Benchmark for MoTe2O7 (P21/c)

Volume. Measurements give 14.51 Å³/atom (diffraction) and 14.65 Å³/atom (diffraction). Calculations give 14.35 Å³/atom with r²SCAN+rVV10, 15 Å³/atom with r²SCAN and 15.73 Å³/atom with HSE.